Calculated properties

When SiC (F-43m) is measured, the band gap is 2.2 eV (3C, bulk). Calculations on 3C-carborundum with HSE06 yield a calculated band gap of 2.23 eV. As measured, unstrained Sb2Se1.5Te1.5 (alloy) has an optical gap of 0.09 eV (optical properties). With HSEsol, we obtain for Sb4Se3Te3 (P-1) (+1% (001) biaxial strain) a calculated band gap of 0.00 eV. With r2SCAN+D3(BJ), we obtain for Na6PBi (P-6m2) a calculated band gap of 0.36 eV. Calculations on Ta3O7F (Cmmm) with PW91 yield a calculated band gap of 2.12 eV. In the lab, BaTiO3 (P4mm) shows a band gap of 3.3 eV (n-type). Calculations on orthorhombic perovskite barium metatitanate ((100) plane strained biaxially by +2.4%, remaining dimensions unchanged) with HSE06 yield a calculated band gap of 4.10 eV. In experiments on BP (F-43m), the band gap is 2.0 eV (zinc blende). With PBE, we obtain for zinc-blende boron monophosphide (F-43m) a calculated band gap of 1.26 eV. Calculations on TiSi3O8 (Immm) (on the lattice of SnSi3O8) with r2SCAN yield a calculated band gap of 2.05 eV. Calculations on Ta3NbCo8 (R3m) (spin-restricted) with LAK yield a calculated band gap of 0.00 eV. With vdW-DF-cx, we obtain for Li2PbSn (P4/mmm) a calculated band gap of 0.00 eV. With AM05, we obtain for Sc2InN3 (Immm) (-3.6% strain along [100], no Poisson relaxation) a calculated band gap of 0.89 eV. In the lab, Al7As4Sb3 (alloy, F-43m) shows a band gap of 1.64 eV (film, photocurrent spectrum). Calculations on Al7As4Sb3 (R3m) (+1% biaxial strain in the (0001) plane) with HSE06 yield a calculated band gap of 1.20 eV. In experiments on unstrained FeSi (cubic, P213), the band gap is 0.06 eV (single crystal, electrical resistivity). Calculations on B20 iron monosilicide (-4.5% strain along [111], no Poisson relaxation) with GW (G₀W₀@PBE) (remark: doubtful: the gap is so narrow that the bands may be crossed or inverted) yield a calculated band gap of 0.07 eV. Experimentally, Ba2ScTaO6 (Fm-3m) has a band gap of 4.66 eV (powder, diffuse reflectance). Calculations on Ba2ScTaO6 (P4/mmm) with HSE03 yield a calculated band gap of 2.11 eV. Calculations on ScGa3N4 (P-6m2) (under an applied pressure of 3 GPa) with LDA yield a calculated band gap of 1.34 eV. When unstrained SrTiO3 (perovskite) is measured, the band gap is 3.2 eV (indirect, approximate). With GW (G₀W₀@LDA), we obtain for SrTiO3 (strontium titanium trioxide) (Amm2) (-3% uniaxial deformation along [001]) a calculated band gap of 3.27 eV. With PBEsol, we obtain for LiPtF6 (R-3) (+1.5% biaxial strain in the (0001) plane) a calculated band gap of 0.00 eV. With PBEsol, we obtain for Mn6GaSn (P-6m2) (+1.6% uniaxial deformation along [0001]) a calculated band gap of 0.00 eV. When C (diamond) at ambient pressure is measured, the band gap is 5.47 eV (near room temperature). Calculations on lonsdaleite (C) (P63/mmc) (at 8 GPa) with GFN1-xTB (tight binding) yield a calculated band gap of 5.77 eV. With PBE0@PBE, we obtain for InGa2AlO6 (Cm) (+2.25% shear, axes [001] and [010]) a calculated band gap of 4.52 eV. Calculations on LaTaP2Cl2 (R-3m) (at 6 GPa) with optB88-vdW yield a calculated band gap of 0.00 eV. With GW (G₀W₀@PBE), we obtain for Li2HfMoO6 (R3) a calculated band gap of 4.91 eV. Calculations on KBiO2 (R-3m) (under an applied pressure of 2.5 GPa) with PBE+D3 yield a calculated band gap of 0.99 eV. In the lab, HfSiO4 (amorphous) shows a band gap of 6.0 eV. With HSE06, we obtain for HfSiO4 (hafnium(IV) silicate) (P2) a calculated band gap of 6.44 eV. Calculations on Ga5BN4Sb2 (P3m1) with PBEsol yield a calculated band gap of 0.00 eV. As measured, Ba2BiTaO6 (R-3) has a band gap of 3.2 eV (film, 40 nm, optical absorption). Calculations on cubic double perovskite Ba2BiTaO6 (-1.5% uniaxial deformation along [001]) with LDA yield a calculated band gap of 2.50 eV. With optB88-vdW, we obtain for In2GaAsSb2 (P3m1) a calculated band gap of 0.00 eV. Calculations on Li2SbPO6 (R-3) with LDA yield a calculated band gap of 2.71 eV. Calculations on Zn2SSe (P3m1) with PBEsol+D3(BJ) yield a calculated band gap of 1.85 eV. When unstrained NiAl (CsCl structure, Pm-3m) is measured, the band gap is 0 eV (metallic, no gap). With r2SCAN+rVV10, we obtain for NiAl (nickel monoaluminide) (P-3m1) (lattice fixed to that of TiAl) a calculated band gap of 0.00 eV. In the lab, WMoS4 (alloy, P63/mmc) shows a band gap of 1.4 eV (photoluminescence at ambient conditions). With PBE0@PBE, we obtain for WMoS4 (P-3m1) a calculated band gap of 1.93 eV. As measured, WO3 (phase not stated) has a band gap of 2.6 eV (direct). Calculations on tetragonal tungstia (P4/nmm) with GW (G₀W₀@PBEsol) yield a calculated band gap of 1.21 eV. With rSCAN, we obtain for CdZnF4 (Cmmm) (-2% uniaxial deformation along [100]) a calculated band gap of 3.76 eV.